{"formula": "As2TeSe2", "sg": "C2/m", "xc": "DFT-HSE06", "theoretical band gap [eV]": 0.77, "experiment": "As2TeSe2 (amorphous): optical gap = 1.01 eV (optical absorption edge)"}
{"formula": "(10-13) Hf2GdN3 surface", "sg": "P-3m1", "xc": "DFT-r2SCAN", "work function [eV]": 2.65}
{"formula": "(31-1) Ge5SeS4 surface", "sg": "C2/m", "xc": "r²SCAN+rVV10", "remark": "perhaps lowered by a distortion", "surface energy [J/m2]": 0.32}
{"formula": "(110) AlInSe2 surface", "sg": "I4/mcm", "xc": "r²SCAN+rVV10", "surface energy [J/m2]": 0.31}
{"formula": "LaSrCl5", "sg": "C2/c", "xc": "DFT-HSE06", "theoretical least direct gap [eV]": 5.59}
{"formula": "Mg3TiO8B2", "sg": "Pmc2_1", "case": "ion: H, by: interstitial, directions: 1", "xc": "r²SCAN (on a learned potential's structures, which DFT didn't relax again where its forces were small, with any size correction from that potential's own relaxations)", "migration barrier for interstitial H along the easiest path [eV]": 0.07}
{"formula": "δ-strontium metasilicate", "xc": "G0W0 from r²SCAN", "theoretical excess of the least direct gap over the band gap by G0W0, before the exciton [eV]": 0.00}
{"formula": "GaTeCl", "sg": "Pnnm", "xc": "r²SCAN+rVV10", "density [g/cm³]": 4.49, "energy above competing phases [meV/atom]": -52, "cohesive energy [eV/atom]": 3.16, "experiment": "GaTeCl (phase not stated): density = 4.17 g/cm³"}
{"formula": "ZnV3O7", "sg": "Pnma", "xc": "r²SCANh", "remark": "the magnetic order is undecided", "net magnetic moment [μB/atom]": 0.27}
{"formula": "(001) Ga5VTi6 surface", "sg": "P2/m", "xc": "DFT-r2SCAN", "remark": "on (001), O next to Ti, H to Ga and Ti", "barrier to splitting adsorbed H2O in r2SCAN [eV]": 0.39, "transition-state energy for splitting H2O in r2SCAN [eV]": -0.424}
{"formula": "(101) HgNa2Te2 surface", "sg": "Ibam", "case": "atoms: as cut", "xc": "r²SCAN+rVV10", "semilocal ionisation energy [eV]": 4.61, "semilocal electron affinity [eV]": 3.84}
{"formula": "scheelite-type YAsO4", "sg": "I41/a", "xc": "DFT-HSE06", "remark": "the crystal is unstable", "energy to give off O2 [eV per molecule]": 4.49}
{"formula": "HgMg4S5", "sg": "R3m", "xc": "DFT-HSE06", "theoretical band gap [eV]": 2.32}
{"formula": "(210) CoZrP surface", "sg": "Pnma", "case": "NM calculation", "xc": "r²SCAN+rVV10", "work function [eV]": 4.01}
{"formula": "β-aluminum titanate", "sg": "Cmcm", "xc": "DFT-r2SCAN", "net magnetic moment [μB/atom]": 0.00}
{"formula": "Zn3N4Se", "sg": "Pmn2_1", "xc": "DFT-r2SCAN", "bulk modulus [GPa]": 161}
{"formula": "Y5BS4", "sg": "I4/m", "xc": "r²SCAN+rVV10", "volume [Å³/atom]": 20.8}
{"formula": "rhombohedral bismuth selenide", "sg": "R-3m", "xc": "DD-RSH-CAM", "theoretical band gap by DD-RSH-CAM [eV]": 0.80, "experiment": "band gap = 0.2 eV (trigonal layered, optical measurement)"}
{"formula": "La2Ag3Ga5", "sg": "P-4m2", "xc": "DFT-PBEsol", "shear modulus [GPa]": 41, "Young's modulus [GPa]": 105}
{"formula": "Zr18B", "sg": "R-3m", "xc": "DFT-r2SCAN", "density [g/cm³]": 6.33, "cohesive energy [eV/atom]": 5.74, "states at Fermi level [per eV per atom]": 0.661}
{"formula": "TaSi31", "sg": "Cm", "xc": "DFT-r2SCAN", "remark": "the magnetic order is undecided", "largest atomic moment [μB]": 0.44, "magnetisation [T]": 0.02, "lead of parallel spins over the best other order [meV per magnetic atom]": -3}
{"formula": "Cu2GeO3", "sg": "Cc", "xc": "DFT-HSE06", "net magnetic moment [μB/atom]": 0.00}
{"formula": "InCs3O3", "sg": "P2_1/c", "xc": "DFT-r2SCAN", "formation energy [eV/atom]": -1.53}
{"formula": "MoSr3O6", "sg": "R-3", "case": "interstitial cobalt atom", "xc": "r²SCAN, against HSE06's band edges", "defect's deepest level, from the nearer band edge [eV]": 1.90}